Simulation summary

Na2CrCl4 [P21/c] | PBE | atomic volume 23.5 Å³ per atom [measured: volume 22.69 Å³/atom (diffraction)]
Eu$_{3}$SiO$_{5}$ [I4/mcm] | r²SCAN | modulus of rigidity (G) 55 GPa | elastic modulus (E) 140 GPa
mercuric fluoride [Pnma] | r²SCAN | calculated density 10.19 g/cm³ | energy above the convex hull of competing phases 9 meV atom⁻¹ | atomisation energy per atom 2.35 eV/atom [measured: HgF2 (Fm-3m): cohesive energy 2.25 eV per atom (heats of formation)]
chalcopyrite copper gallium diselenide [I$\bar{4}$2d] | r²SCAN | calculated density 5.54 g/cm³ | energy above the convex hull of competing phases -61 meV atom⁻¹ | atomisation energy per atom 3.52 eV/atom [measured: density 5.57 g/cm³ (chalcopyrite, X-ray density, X-ray diffraction), cohesive energy 3.456 eV per atom (heat of atomization)]